GGA-PBE run on cotunnite-type ZrO2 in Pnma finished: calculated lowest direct bandgap = 2.970 eV; vs lab value: ZrO2 (monoclinic, P21/c): smallest direct gap = 5.3 eV (electron energy loss spectroscopy)
PBE0@PBE run on ordered CdS0.5Se0.5 in P-4m2, under +1.2% shear between [100] and [001] finished: calculated lowest direct bandgap = 2.364 eV
r2SCAN+D4 run on w-BN in P63mc finished: calculated lowest direct bandgap = 9.026 eV; vs lab value: BN (hexagonal (layered), P63/mmc): smallest direct gap = 6.42 eV (film, 300 K, photocurrent excitation spectroscopy)
GFN1-xTB (tight binding) run on B2NP in Pmm2, at 1 GPa finished: calculated lowest direct bandgap = 1.377 eV
DFT-LDA run on SbGaSe2Te, ultrathin sheet, ε_biax = +0.5% in plane (remark: doubtful: the gap is so narrow that the bands may be crossed or inverted) finished: calculated lowest direct bandgap = 0.903 eV
GGA-PBEsol run on GeCO4 in Cc, at the lattice parameters of SiCO4 finished: calculated lowest direct bandgap = 4.655 eV
GGA-PBEsol run on NaSbTe2 in P3m1 finished: calculated lowest direct bandgap = 0.425 eV; vs lab value: NaSbTe2 (alloy, Fm-3m): band gap = 0.47 eV
HSE06 hybrid DFT run on SnZrSr2O6 in I4/m, under an applied pressure of 2.5 GPa finished: calculated lowest direct bandgap = 6.025 eV